cubic Laves phase YIr2 / PBE0 / volume: 17.7 Å³/atom; vs measured: volume = 17.58 Å³/atom (diffraction)
Eu2O2(SO4) (C2/c) / r2SCAN+rVV10 / volume: 12.3 Å³/atom; vs measured: volume = 12.36 Å³/atom (diffraction)
lawrencite (FeCl2) (R-3m) / r2SCAN0 / calculated least direct gap: 4.93 eV
hexagonal Laves phase CaMg2 / PBE0 / lattice constant a: 6.209 Å / lattice constant c: 10.255 Å; vs measured: a = 6.23, c = 10.12 Å (hexagonal, phase in as-cast multiphase Mg-Ca-Mn-Zr-Y alloy, XRD)
Mo5Ge3 (P63/mcm) / revTPSS / net magnetic moment: 0.00 μB/atom
Mg4Nb2O9 (P-3c1) / HSE06+D3 / formation energy: -2.89 eV/atom; vs measured: formation enthalpy = -4424 kJ/mol (powder, DSC heat of reaction of MgO with Nb2O5)
B11 TiAg (P4/nmm) / AM05 / lattice constant a: 2.874 Å / lattice constant c: 8.046 Å; vs measured: a = 2.903 Å
Ba2Cu3O4Cl2 (I4/mmm) / GGA-PBEsol / lattice constant a: 5.467 Å / lattice constant c: 13.934 Å; vs measured: a = 5.519, c = 13.834 Å (single crystal, single-crystal X-ray diffraction)
ZrSi2 (Cmcm) / GGA-PBEsol / volume: 16.3 Å³/atom; vs measured: volume = 16.79 Å³/atom (diffraction)
beta-silver iodide / HSE06, corrected for spin-orbit coupling / formation energy: -0.41 eV/atom; vs measured: formation enthalpy = -14.91 kcal/mol (iodargyrite, 298 K)
Li2MoO3(TeO3) (P21/c) / r²SCAN / lattice constant a: 5.382 Å / lattice constant b: 13.055 Å / lattice constant c: 8.442 Å / cell angle β: 124.51 degrees
CaB3O3(OH)5·4H2O (P2_1/c) / B3LYP / calculated least direct gap: 6.92 eV
NaSc(SeO3)2 (Pnma) / GGA-PBEsol / formation energy: -1.78 eV/atom
filled skutterudite LaOs4Sb12 / GGA-PBEsol / formation energy: -0.20 eV/atom
calcium fluoride (CaF2) (Fm-3m) / optB86b-vdW / calculated band gap: 7.28 eV; vs measured: band gap = 12.0 eV
defect chalcopyrite CdIn2Te4 (I-4) / r2SCANh / calculated band gap: 1.84 eV; vs measured: band gap = 1.15 eV (indirect)